compound; space group; case; method; remark; result; expt.
Fe2ZrS7; No. 8; -; r2SCAN+rVV10; -; "calculated density 3.50 g/cm3; formation energy with respect to competing phases 222 meV per atom; cohesion energy 4.43 eV atom⁻¹; total DOS at the Fermi energy 0.30 per eV per atom"; -
Ga2SiTe; I-42d; -; the RPA on the bulk modulus (on r2SCAN's orbitals); -; bulk modulus in the random-phase approximation 64 GPa; -
MnCo2Al4; No. 166; -; r²SCAN; -; "calculated density 5.05 g/cm3; formation energy with respect to competing phases 22 meV per atom; cohesion energy 4.27 eV atom⁻¹; total DOS at the Fermi energy 0.33 per eV per atom"; -
Zn2FeScO5; P-3m1; -; r2SCAN+U; -; ΔEf -2.31 eV atom⁻¹; -
Zn2SiO4 phase II; -; -; HSE06; -; computed E_gap 4.74 eV; Zn2SiO4 (willemite, R-3): band gap = 5.4 eV
Li3GeS2; No. 10; -; r²SCAN; -; V/N 17.9 Å³/atom; -
NpPd2Sb; P21/c; -; r2SCAN+rVV10; -; "calculated density 11.32 g/cm3; formation energy with respect to competing phases 48 meV per atom; cohesion energy 4.88 eV atom⁻¹; total DOS at the Fermi energy 0.18 per eV per atom"; -
Pa2CoC2; No. 139; -; r²SCAN; -; "largest site-resolved magnetic moment 1.11 μ_B; μ_0M_s 0.00 T; spin polarization ratio at the Fermi energy (absolute value) 0.00 %; energy change from FM to the most stable non-FM ordering -12 meV per magnetic atom"; -
Ru2Cu4Si; No. 12; -; r²SCAN; -; V/N 12.1 Å³/atom; -
Cs2MgTe2; No. 115; (001) facet; r2SCAN+rVV10; -; specific surface energy 0.17 J/m²; -
LaAsTe; No. 62; start: HSE06; G0W0@HSE06 with spin-orbit coupling; -; "classification margin from one-shot GW 0.52 eV; E_inv (G0W0, negative for inverted bands) 0.52 eV; persistent inversion energy in the single-shot GW approximation 0.52 eV"; -
Fr3ScF6; Fm-3m; -; r²SCAN; -; net spin moment 0.00 Bohr magnetons per atom; -
YTiAsO6; P312; -; r2SCAN+U+rVV10; -; V/N 11.5 Å³/atom; -
MoSi2O7; No. 4; -; r2SCAN+rVV10; -; ΔEf -2.65 eV atom⁻¹; -
Bi2WO7; No. 9; -; r2SCAN+rVV10; -; computed E_gap 0.91 eV; -
Li5N; P42/mnm; -; r²SCAN; the magnetic order is undecided; "largest site-resolved magnetic moment 0.09 μ_B; μ_0M_s 0.07 T; spin polarization ratio at the Fermi energy (absolute value) 19 %"; -
chalcopyrite CdGeP2; No. 122; -; r2SCAN with spin-orbit coupling; -; "VBM spin splitting (r2SCAN) 0.000 meV; linear-in-k spin-splitting parameter of the valence band edge from r²SCAN 0.03 eV Å; Rashba-like share of the spin pattern at the top of the valence band (r2SCAN meta-GGA) 0.00 %; CB-edge spin splitting Δc from r2SCAN 0.000 meV; CBM k-linear spin-splitting strength (r2SCAN+SOC) 0.03 eV Å"; -
Cr2Si; No. 131; -; r2SCAN+rVV10; -; "largest site-resolved magnetic moment 1.32 μ_B; μ_0M_s 0.00 T; spin polarization ratio at the Fermi energy (absolute value) 0.00 %; energy change from FM to the most stable non-FM ordering -16.1 meV per magnetic atom"; -
Ag2HgGeTe4; I-42m; -; r2SCAN+rVV10; -; ΔEf -0.08 eV atom⁻¹; -
tellurantimony (Sb2Te3); -; -; vdW-DF3-opt2; -; ΔEf -0.12 eV atom⁻¹; formation enthalpy = -56.5 kJ/mol, or -0.117 eV/atom (rhombohedral, 298 K)
Sb2SiSe7; No. 4; -; r²SCAN; -; V/N 31.1 Å³/atom; -
Mo4O5; No. 141; (001) facet; r²SCAN; -; specific surface energy 3.15 J/m²; -
Cu3ScO3; No. 13; -; r²SCAN; -; "calculated density 5.56 g/cm3; formation energy with respect to competing phases 83 meV per atom; cohesion energy 5.09 eV atom⁻¹"; -
TiF4; No. 113; -; r2SCAN+rVV10; -; ΔEf -3.66 eV atom⁻¹; TiF4 (Pnma): formation enthalpy = -1647 kJ/mol (at 298 K)